Computed values

Crystal, Symmetry, Case, Method, Result, measured
CsCl-type MgLa, -, -, r²SCAN, density 4.312 g/cm³; mean distance to the nearest neighbour 3.443 Å; lattice constant a 3.976 Å; mean distance from the Mg site to its 8 nearest neighbours 3.443 Å, a = 3.97 Å (diffraction)
CdCsH3, Pm-3m, -, r²SCAN, density 5.179 g/cm³; mean distance to the nearest neighbour 2.329 Å; lattice constant a 4.302 Å; mean distance from the H site to its 2 nearest neighbours 2.151 Å, -
SiPt, Pmma, -, GGA-PBEsol, density 13.00 g/cm³; mean distance to the nearest neighbour 2.531 Å; lattice constant a 4.718 Å; lattice constant b 2.829 Å; lattice constant c 4.272 Å; mean distance from the Si site to its 12 nearest neighbours 2.744 Å, "SiPt (MnP type, Pnma): density = 12.4 g/cm³"
TaWCSi, Pmm2, -, r²SCAN, density 12.40 g/cm³; mean distance to the nearest neighbour 2.309 Å; lattice constant a 2.860 Å; lattice constant b 2.894 Å; lattice constant c 6.551 Å; mean distance from the Ta site to its 2 nearest neighbours 2.231 Å, -
C15 Al2Y, -, -, GGA-PBEsol, density 3.988 g/cm³; mean distance to the nearest neighbour 2.919 Å; lattice constant a 7.807 Å; mean distance from the Y site to its 16 nearest neighbours 3.273 Å, "density = 3.933 g/cm³ (X-ray density), a = 7.863 Å (powder XRD)"
CdTe, -, +1.6% uniaxial strain along [110], GGA-PBEsol, density 5.798 g/cm³; mean distance to the nearest neighbour 2.813 Å; shortest distance from Cd to its first shell of neighbours 2.813 Å; longest distance from Cd to its first shell of neighbours 2.819 Å; mean transverse strain -0.552 %, "unstrained CdTe (F-43m): density = 5.854 g/cm³ (single crystal, 293 K)"
fluorite-type BaF2, -, -2.4% uniaxial strain along [001], GGA-PBEsol, density 5.018 g/cm³; mean distance to the nearest neighbour 2.662 Å; shortest distance from F to its first shell of neighbours 2.662 Å; longest distance from F to its first shell of neighbours 2.662 Å; mean transverse strain 0.773 %, unstrained BaF2 (Fm-3m): density = 4.9 g/cm³
CdHgSe2, P-4m2, -, GGA-PBEsol, density 6.828 g/cm³; mean distance to the nearest neighbour 2.644 Å; lattice constant a 4.331 Å; lattice constant c 6.105 Å; mean distance from the Hg site to its 4 nearest neighbours 2.659 Å, -
SnB3, R-3m, -, GGA-PBEsol, density 5.295 g/cm³; mean distance to the nearest neighbour 1.895 Å; lattice constant a 6.640 Å; lattice constant c 7.448 Å; mean distance from the B site to its 2 nearest neighbours 1.758 Å, -
wurtzite MgSe, P63mc, -, GGA-PBEsol, density 3.280 g/cm³; mean distance to the nearest neighbour 2.569 Å; lattice constant a 4.220 Å; lattice constant c 6.782 Å; mean distance from the Mg site to its 4 nearest neighbours 2.571 Å, "a = 4.145, c = 6.723 Å (hexagonal); MgSe (phase not stated): density = 4.21 g/cm³"
NbP, P-6m2, -, GGA-PBEsol, density 6.597 g/cm³; mean distance to the nearest neighbour 2.524 Å; lattice constant a 3.293 Å; lattice constant c 3.320 Å; mean distance from the P site to its 6 nearest neighbours 2.524 Å, "NbP (tetragonal, I41md): density = 6.5 g/cm³ (298 K)"
C, Fd-3m, -, GGA-PBEsol, density 3.555 g/cm³; mean distance to the nearest neighbour 1.539 Å; lattice constant a 3.554 Å; mean distance from the C site to its 4 nearest neighbours 1.539 Å, "density = 3.5 g/cm³ (diamond, CVD), a = 3.57 Å (cubic, 298 K)"
CSi3, R3m, -, GGA-PBEsol, density 2.825 g/cm³; mean distance to the nearest neighbour 2.012 Å; lattice constant a 3.295 Å; lattice constant c 18.06 Å; mean distance from the C site to its 4 nearest neighbours 1.962 Å, -
Ti3InGe, Pm-3m, -, GGA-PBEsol, density 5.422 g/cm³; mean distance to the nearest neighbour 2.525 Å; lattice constant a 4.663 Å; mean distance from the Ge site to its 6 nearest neighbours 2.331 Å, -
KNbO2, P63/mmc, -, GGA-PBEsol, density 5.477 g/cm³; mean distance to the nearest neighbour 2.257 Å; lattice constant a 2.998 Å; lattice constant c 12.78 Å; mean distance from the K site to its 6 nearest neighbours 2.588 Å, -
AuScO2, P63/mmc, -, GGA-PBEsol, density 8.364 g/cm³; lattice constant a 3.221 Å, -
half-Heusler MgLiP, -, -, GGA-PBEsol, density 1.932 g/cm³; mean distance to the nearest neighbour 2.589 Å; lattice constant a 5.980 Å; mean distance from the Mg site to its 4 nearest neighbours 2.589 Å, a = 6.005 Å
ordered Zr0.5Hf0.5C, P-6m2, -, GGA-PBEsol, density 9.799 g/cm³; mean distance to the nearest neighbour 2.311 Å; lattice constant a 3.328 Å; lattice constant c 5.189 Å; mean distance from the Hf site to its 6 nearest neighbours 2.304 Å, -
CsCl-type RuSc, -, -, GGA-PBEsol, density 7.631 g/cm³; mean distance to the nearest neighbour 2.743 Å; lattice constant a 3.167 Å; mean distance from the Sc site to its 8 nearest neighbours 2.743 Å, "density = 7.4 g/cm³ (B2), a = 3.203 Å (diffraction)"
MgS2, Pa-3, -, GGA-PBEsol, density 2.635 g/cm³; mean distance to the nearest neighbour 2.250 Å; lattice constant a 6.063 Å; mean distance from the S site to its 4 nearest neighbours 2.453 Å, -
ZnCdS2, P-4m2, -, GGA-PBEsol, density 4.592 g/cm³; mean distance to the nearest neighbour 2.382 Å; mean distance from Zn to its 4 nearest neighbours 2.340 Å; mean distance from Cd to its 4 nearest neighbours 2.510 Å, -
ordered Mg0.25Zn0.75Se, I-42m, -, GGA-PBEsol, density 4.774 g/cm³; mean distance to the nearest neighbour 2.459 Å; lattice constant a 5.717 Å; lattice constant c 11.41 Å; mean distance from the Se site to its 4 nearest neighbours 2.475 Å, -
Li2MgZnAs2, P-4m2, -, GGA-PBEsol, density 3.853 g/cm³; mean distance to the nearest neighbour 2.597 Å; mean distance from Zn to its 4 nearest neighbours 2.573 Å; mean distance from Mg to its 4 nearest neighbours 2.644 Å, -
ordered Hf0.5Ti0.5, P4/mmm, -, GGA-PBEsol, density 9.870 g/cm³; mean distance to the nearest neighbour 2.983 Å; mean distance from Hf to its 12 nearest neighbours 2.998 Å; mean distance from Ti to its 12 nearest neighbours 2.998 Å, -
MoNaO2, R-3m, -, GGA-PBEsol, density 6.129 g/cm³; mean distance to the nearest neighbour 2.161 Å; lattice constant a 2.824 Å; lattice constant c 17.77 Å; mean distance from the Mo site to its 6 nearest neighbours 2.119 Å, "a = 2.92, c = 17.12 Å (α-NaFeO2 type)"
HgBe3S4, P-43m, -, GGA-PBEsol, density 4.424 g/cm³; mean distance to the nearest neighbour 2.185 Å; lattice constant a 5.112 Å; mean distance from Hg to its 4 nearest neighbours 2.445 Å; mean distance from Be to its 4 nearest neighbours 2.147 Å, -
PtTiSi, Pnma, -, GGA-PBEsol, density 10.32 g/cm³; mean distance to the nearest neighbour 2.463 Å; lattice constant a 6.302 Å; lattice constant b 3.779 Å; lattice constant c 7.327 Å; mean distance from the Ti site to its 15 nearest neighbours 2.934 Å, "a = 6.335, b = 3.801, c = 7.336 Å (powder XRD, on the paper's own axes)"
ordered In0.5Al0.5P, P-4m2, -, GGA-PBEsol, density 3.713 g/cm³; mean distance to the nearest neighbour 2.436 Å; lattice constant a 4.009 Å; lattice constant c 11.34 Å; mean distance from the In site to its 4 nearest neighbours 2.523 Å, -
antifluorite Be2C, -, -3% biaxial strain in the (001) plane, GGA-PBEsol, density 2.632 g/cm³; mean distance to the nearest neighbour 1.833 Å; shortest distance from Be to its first shell of neighbours 1.833 Å; longest distance from Be to its first shell of neighbours 1.833 Å; strain normal to the (001) plane 0.242 %, "unstrained Be2C (Fm-3m): density = 2.44 g/cm³ (ceramic, true specific gravity)"
GaP, -, -1.2% biaxial strain in the (001) plane, GGA-PBEsol, density 4.217 g/cm³; mean distance to the nearest neighbour 2.344 Å; shortest distance from Ga to its first shell of neighbours 2.344 Å; longest distance from Ga to its first shell of neighbours 2.344 Å; strain normal to the (001) plane 1.030 %, "unstrained GaP (zincblende, F-43m): density = 4.13 g/cm³ (300 K)"
Cs2ClF, P4/mmm, -, GGA-PBEsol, density 3.780 g/cm³; mean distance to the nearest neighbour 3.276 Å; mean distance from F to its 6 nearest neighbours 3.276 Å; mean distance from Cl to its 6 nearest neighbours 3.276 Å, -
Al2RhLi, Fm-3m, -, GGA-PBEsol, density 5.083 g/cm³; mean distance to the nearest neighbour 2.590 Å; lattice constant a 5.982 Å; mean distance from the Rh site to its 8 nearest neighbours 2.590 Å, a = 5.977 Å (diffraction)